Within DFT-PBEsol, rhombohedral GaBP2 (R3m, #160) (+1% [0001] uniaxial strain) is found to have a V/N of 15.7 Å³/atom.
Within TPSS, vacancy-ordered double perovskite potassium hexabromoplatinate(IV) is found to have a V/N of 33.2 Å³/atom. Measurements on it find a volume of 30.80 Å³/atom (diffraction).
Within PET-OMat-S (machine-learned potential), tetragonal Hf3SnO8 (P-4m2, #115) (external pressure of 6 GPa) is found to have a V/N of 11.1 Å³/atom.
Within DFT (r2SCAN), Ruddlesden–Popper KLaTiO4 is found to have a V/N of 14.2 Å³/atom. Experiment gives KLaTiO4 (P4/nmm) a volume of 14.20 Å³/atom (298 K, diffraction).
tetragonal tantalum dioxyfluoride (TaO2F) (P4/mmm, #123) (+1.5% [110] uniaxial strain) was studied in PET-OMAD-S (machine-learned potential), where its V/N equals 15.2 Å³/atom.
ReO3-type molybdenum trioxide (Pm-3m, #221) was studied in PET-OMAD-S (machine-learned potential), where its V/N equals 13.6 Å³/atom. Experimentally, MoO3 (Pnma) has a volume of 12.68 Å³/atom (diffraction).
hcp Rh (P63/mmc) (at 4.5 GPa) was studied in GFN1-xTB (tight binding), where its V/N equals 14.1 Å³/atom. In experiments on Rh (Fm-3m) at ambient pressure, the volume is 13.75 Å³/atom (diffraction).
CaF2 (Fm-3m) (-1.2% biaxial strain in the (001) plane) was studied in rev-vdW-DF2, where its V/N equals 13.5 Å³/atom. Measurements on unstrained CaF2 (Fm-3m) find a volume of 13.58 Å³/atom (diffraction).
cubic perovskite SrNbO3 (Pm-3m, #221) (-1.5% (110) biaxial strain) was studied in SevenNet-l3i5 (machine-learned potential), where its V/N equals 13.5 Å³/atom. Measurements on unstrained SrNbO3 (Pnma) find a volume of 13.07 Å³/atom (diffraction).
monoclinic PtPd3Ge2Si2 (Pm, #6) was studied in DFT-PBEsol, where its V/N equals 15.3 Å³/atom.
Within SevenNet-0 (machine-learned potential), orthorhombic iron distannide (FeSn2) (Fmmm, #69) (-1% [001] uniaxial strain) is found to have a V/N of 18.6 Å³/atom. Measurements on unstrained FeSn2 (I4/mcm) find a volume of 18.92 Å³/atom (295 K, diffraction).
trigonal Ge2SbGaSe5 (P3m1, #156) was studied in rev-vdW-DF2, where its V/N equals 23.5 Å³/atom.
B2 LuAu (-1% (111) biaxial strain) was studied in SCAN, where its V/N equals 20.6 Å³/atom. In the lab, unstrained LuAu (Pm-3m) shows a volume of 21.35 Å³/atom (diffraction).
tetragonal GaAlP2 (P-4m2, #115) was studied in DFT-PBE, where its V/N equals 21.2 Å³/atom.
Within MACE-MPA-0 (machine-learned potential), tetragonal Ta2Te5 (I4/mmm, #139) is found to have a V/N of 50.6 Å³/atom.
tetragonal Tl2Te5 (I4/m, #87) was studied in PET-OMat-S (machine-learned potential), where its V/N equals 37.4 Å³/atom.
triclinic Mg2Zn2Si4P3N5 (P1, #1) was studied in PET-OMat-S (machine-learned potential), where its V/N equals 13.8 Å³/atom.
Within rev-vdW-DF2, orthorhombic InB7N8 (Amm2, #38) is found to have a V/N of 10.0 Å³/atom.
La2NiSiS6 (P4/mmm) (at 5 GPa) was studied in DFT-PBEsol, where its V/N equals 17.7 Å³/atom.
Within DFT-PBE, orthorhombic ZrSi2O6 (C222, #21) is found to have a V/N of 17.4 Å³/atom.
Within DFT-PBEsol, hexagonal WGe (P-6m2, #187) is found to have a V/N of 15.6 Å³/atom.
orthorhombic Fe7NiB4 (Amm2, #38) (external pressure of 10 GPa) was studied in DFT-PBE, where its V/N equals 8.6 Å³/atom.
Within MACE-MPA-0 (machine-learned potential), HfSn3O8 (I-42m) is found to have a V/N of 11.7 Å³/atom.
Within DFT-PBEsol, tetragonal RhPtCu2 (P4/mmm, #123) is found to have a V/N of 12.9 Å³/atom.